Simulation summary

[PBE] Cu3VSeS3 (R3m): energy of formation = -0.6 eV per atom
[HSE06] BiSc2N3 (Immm), (010) surface, 4.8 Å thick layer: electron affinity = 1.4 eV
[LDA] WCrO6 (P4/n), sheet, layer number N = 1: cleavage energy = 0.6 J/m²
[HSE06@PBE] AlGa2As3 (P3m1), (11-20) surface, 6.0 Å thick layer: ionization potential = 5.6 eV
[PBE] WReO6 (P4/mmm), Nb_W center, sublattice concentration 1/4: density of states within about 0.4 eV of the Fermi level = 0.146 states/eV per atom
[PBE+D4] B1 NaBr, (110) surface, 6.4 Å thick layer: calculated band gap = 3.4 eV [experiment: bulk NaBr (Fm-3m): band gap = 7.1 eV]
[PBE] rock-salt YAs (Fm-3m), (001) surface, 14.6 Å film: work function = 4.0 eV
[PET-MAD-S 1.6 (machine-learned potential)] anti-Ruddlesden–Popper Ca4As2O (I4/mmm): volume = 23 Å³ per atom